Relaxed structures from a DFT study of Ir on Sb's site in Sb2Te3 (R-3m)

They can include metastable forms and reference structures, such as a clean host or a free molecule. Learned potentials proposed many of the starting structures, and made any amorphous part.

A periodic cell (IrSb19Te30), relaxed in r2SCAN+rVV10 with forces of up to 0.14 eV/Å left:
50
Lattice="10.7161 -3.7122 0 -4.2864 2.4748 -10.3073 0 14.8487 0" pbc="T T T"
Te -2.16 6.213 -10.269
Te 2.14 6.168 -10.29
Te 6.438 6.19 -10.278
Te 0.006 9.883 -10.305
Te 2.152 13.821 -10.165
Te 0.186 2.351 -10.14
Te 4.084 2.361 -10.146
Ir 2.133 1.219 -8.61
Sb 0.026 12.366 -8.354
Sb 4.277 12.38 -8.375
Sb -2.131 16.097 -8.351
Sb 6.372 1.239 -8.321
Sb -0.014 4.905 -8.326
Sb 4.281 4.918 -8.333
Sb 2.152 8.648 -8.299
Sb -2.105 8.657 -8.262
Sb 6.449 8.707 -8.27
Te 2.113 3.344 -6.957
Te 0.249 14.983 -6.981
Te 3.973 0.152 -6.933
Te -2.17 3.701 -6.6
Te 6.406 3.717 -6.621
Te 0.014 7.406 -6.583
Te 4.259 7.429 -6.612
Te -2.129 11.224 -6.571
Te 2.136 11.173 -6.64
Te 6.413 11.188 -6.6
Te 6.429 -1.213 -3.748
Te 6.45 6.185 -3.658
Te 0.016 9.868 -3.651
Te 4.292 9.885 -3.692
Te 8.615 9.891 -3.723
Te 2.169 13.627 -3.685
Te 0.055 2.49 -3.618
Te 4.299 2.5 -3.644
Te 8.593 2.469 -3.642
Te 2.129 6.141 -3.62
Sb 8.586 -2.483 -1.992
Sb 2.133 1.243 -1.982
Sb 6.424 1.249 -1.975
Sb 6.43 8.645 -2.045
Sb -0.003 12.37 -1.973
Sb 4.293 12.386 -2.03
Sb 0.015 5.026 -1.928
Sb 4.266 4.952 -1.88
Sb 8.568 4.962 -1.912
Sb 2.131 8.689 -1.916
Te -0.003 0.019 -0.037
Te 8.569 7.426 -0.007
Te 2.143 11.152 -0.013

A periodic cell (IrSb37Te57), relaxed in r2SCAN+rVV10:
95
Lattice="-4.2864 9.8991 -10.3073 -15.0026 3.7122 0 -4.2864 12.3739 10.3073" pbc="T T T"
Te -4.289 9.903 -10.298
Sb -17.158 12.36 -8.33
Sb -12.872 12.369 -8.34
Sb -8.587 12.361 -8.337
Te -4.292 7.413 -6.658
Te -15 11.132 -6.66
Te -10.714 11.126 -6.659
Te -6.438 11.131 -6.659
Te -17.147 14.843 -6.656
Te -8.576 14.849 -6.663
Te -12.848 14.852 -6.663
Te -12.85 17.309 -3.689
Te -10.711 6.182 -3.643
Te -6.421 6.19 -3.626
Te -17.145 9.895 -3.649
Te -12.852 9.9 -3.632
Te -8.557 9.896 -3.63
Te -4.296 9.897 -3.643
Te -15.007 13.599 -3.631
Te -10.685 13.599 -3.62
Te -6.43 13.612 -3.638
Te -17.158 17.305 -3.63
Te -8.565 17.324 -3.631
Sb -4.269 4.937 -1.988
Sb -12.85 4.951 -1.97
Sb -8.562 4.95 -1.951
Sb -14.98 8.658 -1.958
Sb -10.7 8.66 -1.951
Sb -17.137 12.362 -1.974
Sb -8.59 12.395 -2.005
Sb -19.296 16.09 -1.958
Sb -14.989 16.086 -1.988
Sb -12.853 19.818 -1.961
Sb -8.564 19.805 -1.964
Sb -6.412 8.668 -1.941
Sb -12.858 12.355 -1.912
Sb -10.688 16.105 -1.913
Sb -6.417 16.103 -1.941
Sb -17.144 19.803 -1.949
Te -10.716 3.709 0.008
Te -6.427 3.703 -0.011
Te -2.144 3.7 -0.009
Te -12.856 7.417 0
Te -8.572 7.419 0.001
Te -15.003 11.123 -0.013
Te -10.717 11.137 -0.005
Te -12.854 14.843 0.003
Te -8.586 14.836 0.002
Te -19.29 18.553 -0.004
Te -15.003 18.564 -0.009
Te -10.718 18.556 0.014
Te -21.437 22.266 0.013
Te -17.153 22.267 0.003
Te -12.87 22.259 0.006
Te -17.329 14.735 0.144
Te -4.29 7.651 0.166
Te -6.225 11.001 0.179
Ir -4.276 9.887 1.699
Sb -6.423 6.18 1.936
Sb -17.186 9.899 1.94
Sb -8.566 9.892 1.943
Sb -6.435 13.556 1.95
Sb -15.02 6.187 1.976
Sb -10.722 6.179 1.975
Sb -12.872 9.885 1.985
Sb -15.035 13.597 1.96
Sb -10.746 13.591 1.99
Sb -17.169 17.295 1.952
Sb -12.884 17.307 1.969
Sb -8.583 17.294 1.979
Sb -19.318 21.003 1.986
Sb -15.032 21.007 1.979
Sb -10.735 21.02 1.972
Te -17.433 12.522 3.338
Te -19.296 15.734 3.332
Te -6.143 8.81 3.353
Te -10.704 8.65 3.645
Te -8.567 12.358 3.649
Te -15.024 16.065 3.64
Te -15.014 8.69 3.652
Te -12.885 12.348 3.674
Te -10.732 16.083 3.66
Te -6.415 16.059 3.664
Te -17.171 19.776 3.67
Te -12.866 19.785 3.653
Te -15.021 11.145 6.676
Te -10.717 11.142 6.662
Te -6.425 11.149 6.67
Te -17.159 14.842 6.661
Te -12.869 14.846 6.668
Te -8.579 14.894 6.698
Te -19.293 18.534 6.665
Sb -15.006 13.622 8.347
Sb -10.739 13.609 8.372
Sb -6.403 13.616 8.38

A periodic cell (IrSb37Te57), relaxed in r2SCAN+rVV10:
95
Lattice="-4.2864 9.8991 -10.3073 -15.0026 3.7122 0 -4.2864 12.3739 10.3073" pbc="T T T"
Te -4.289 9.9 -10.296
Sb -17.145 12.368 -8.307
Sb -12.86 12.384 -8.317
Sb -8.582 12.37 -8.315
Te -4.291 7.417 -6.619
Te -15.003 11.131 -6.617
Te -10.72 11.125 -6.62
Te -6.438 11.139 -6.618
Te -17.153 14.848 -6.608
Te -12.849 14.873 -6.603
Te -8.571 14.86 -6.627
Te -10.711 6.182 -3.678
Te -6.425 6.188 -3.67
Te -17.146 9.898 -3.68
Te -12.857 9.893 -3.676
Te -8.564 9.893 -3.672
Te -4.287 9.896 -3.676
Te -14.99 13.601 -3.679
Te -10.685 13.598 -3.665
Te -6.423 13.606 -3.675
Te -17.144 17.308 -3.685
Te -12.858 17.311 -3.659
Te -8.585 17.327 -3.676
Sb -12.855 4.942 -1.985
Sb -8.575 4.941 -1.967
Sb -4.282 4.918 -2.021
Sb -14.992 8.643 -1.98
Sb -10.717 8.657 -1.969
Sb -6.424 8.659 -1.962
Sb -17.139 12.373 -1.977
Sb -8.594 12.387 -2.023
Sb -19.286 16.081 -1.97
Sb -14.969 16.095 -2.035
Sb -6.439 16.098 -1.967
Sb -17.152 19.8 -1.978
Sb -12.866 19.819 -1.964
Sb -8.577 19.798 -1.985
Sb -12.859 12.348 -1.929
Sb -10.692 16.088 -1.919
Te -10.713 3.708 0.012
Te -6.425 3.704 -0.009
Te -2.148 3.698 -0.011
Te -12.858 7.42 0.002
Te -8.575 7.418 0.003
Te -14.998 11.12 -0.014
Te -10.715 11.139 -0.004
Te -12.861 14.848 -0.007
Te -8.585 14.834 0.005
Te -19.292 18.557 -0.009
Te -15.005 18.552 -0.018
Te -10.719 18.553 0.013
Te -21.438 22.267 0.012
Te -17.154 22.269 0.002
Te -12.871 22.263 0.014
Te -4.283 7.655 0.168
Te -6.222 11.011 0.18
Te -17.35 14.724 0.169
Ir -4.286 9.885 1.729
Sb -15.011 6.199 1.992
Sb -10.715 6.188 2.008
Sb -6.408 6.202 1.955
Sb -17.172 9.905 1.965
Sb -12.855 9.891 2.01
Sb -8.549 9.895 1.967
Sb -15.034 13.609 1.961
Sb -10.74 13.596 2
Sb -6.428 13.569 1.965
Sb -17.158 17.291 1.954
Sb -12.872 17.31 1.986
Sb -8.573 17.299 1.992
Sb -19.309 21.006 2.008
Sb -15.03 21.008 1.992
Sb -10.725 21.032 1.995
Te -6.148 8.819 3.358
Te -17.428 12.524 3.366
Te -19.292 15.751 3.356
Te -10.694 8.649 3.712
Te -15.012 8.691 3.704
Te -12.901 12.359 3.704
Te -8.567 12.361 3.682
Te -15.028 16.067 3.674
Te -10.729 16.08 3.694
Te -6.416 16.054 3.706
Te -17.18 19.76 3.705
Te -12.874 19.788 3.687
Te -15.033 11.147 6.619
Te -10.713 11.142 6.622
Te -6.43 11.126 6.624
Te -17.156 14.841 6.618
Te -12.862 14.84 6.631
Te -8.571 14.871 6.649
Te -19.285 18.518 6.621
Sb -15.016 13.614 8.326
Sb -10.743 13.606 8.363
Sb -6.41 13.597 8.361

A periodic cell (IrSb19Te30), relaxed in HSE06:
50
Lattice="10.7161 -3.7122 0 -4.2864 2.4748 -10.3073 0 14.8487 0" pbc="T T T"
Te -2.152 6.217 -10.278
Te 2.14 6.172 -10.293
Te -4.28 9.908 -10.291
Te 2.157 13.829 -10.158
Te 0.194 2.35 -10.139
Te 4.073 2.354 -10.136
Ir 2.129 1.219 -8.644
Sb 0.031 12.376 -8.365
Sb 4.271 12.385 -8.389
Sb -2.114 16.099 -8.36
Sb 6.363 1.241 -8.34
Sb -0.013 4.891 -8.338
Sb 4.28 4.903 -8.345
Sb 2.154 8.646 -8.308
Sb -2.105 8.652 -8.285
Sb 6.449 8.709 -8.28
Te 3.963 0.16 -6.991
Te 2.115 3.333 -7.008
Te 0.273 14.991 -7.022
Te 6.408 3.712 -6.657
Te 2.136 11.175 -6.681
Te -2.171 3.689 -6.637
Te 0.009 7.417 -6.62
Te 4.257 7.432 -6.646
Te -2.128 11.224 -6.614
Te 6.427 11.176 -6.636
Te 6.446 -1.225 -3.69
Te 4.289 9.885 -3.656
Te 8.594 9.884 -3.671
Te 0.049 2.484 -3.57
Te 4.306 2.499 -3.603
Te 8.593 2.468 -3.609
Te 2.114 6.156 -3.573
Te 6.447 6.197 -3.61
Te 0.014 9.871 -3.618
Te 2.174 13.621 -3.642
Sb 8.591 -2.495 -1.966
Sb 2.126 1.249 -1.983
Sb 6.428 1.255 -1.969
Sb 6.423 8.636 -2.034
Sb -0.009 12.369 -1.959
Sb 4.296 12.382 -2.019
Sb 0.019 5.039 -1.917
Sb 4.256 4.955 -1.857
Sb 8.577 4.968 -1.897
Sb 2.128 8.704 -1.896
Te -0.005 0.017 -0.034
Te 4.287 7.404 0
Te 8.572 7.423 -0.009
Te 2.139 11.151 -0.015

A periodic cell (IrSb19Te30), relaxed in DD-RSH-CAM:
50
Lattice="10.7161 -3.7122 0 -4.2864 2.4748 -10.3073 0 14.8487 0" pbc="T T T"
Te -2.156 6.213 -10.271
Te 2.14 6.171 -10.29
Te 6.436 6.192 -10.284
Te 0.001 9.88 -10.303
Te 2.156 13.825 -10.162
Te 0.188 2.352 -10.141
Te 4.076 2.357 -10.137
Ir 2.127 1.218 -8.635
Sb 0.03 12.371 -8.358
Sb 4.272 12.383 -8.381
Sb -2.119 16.098 -8.352
Sb 6.366 1.243 -8.327
Sb -0.015 4.897 -8.328
Sb 4.281 4.91 -8.335
Sb 2.154 8.647 -8.3
Sb -2.107 8.655 -8.27
Sb 6.448 8.706 -8.276
Te 3.955 0.164 -6.966
Te 2.114 3.322 -6.986
Te 0.274 14.991 -7
Te -2.174 3.695 -6.602
Te 6.406 3.716 -6.625
Te 0.01 7.412 -6.59
Te 4.259 7.433 -6.617
Te -2.129 11.228 -6.58
Te 2.136 11.173 -6.649
Te 6.42 11.182 -6.608
Te 6.442 -1.222 -3.728
Te 4.291 9.884 -3.688
Te 8.602 9.884 -3.706
Te 2.174 13.62 -3.674
Te 0.048 2.491 -3.599
Te 4.307 2.505 -3.626
Te 8.595 2.467 -3.635
Te 2.124 6.156 -3.603
Te 6.45 6.188 -3.645
Te 0.015 9.867 -3.645
Sb 8.589 -2.49 -1.981
Sb 2.131 1.245 -1.984
Sb 6.428 1.251 -1.973
Sb 6.425 8.642 -2.039
Sb -0.006 12.37 -1.97
Sb 4.295 12.381 -2.028
Sb 0.015 5.029 -1.921
Sb 4.262 4.957 -1.873
Sb 8.573 4.965 -1.908
Sb 2.132 8.697 -1.91
Te -0.002 0.017 -0.034
Te 8.569 7.426 -0.007
Te 2.142 11.153 -0.013
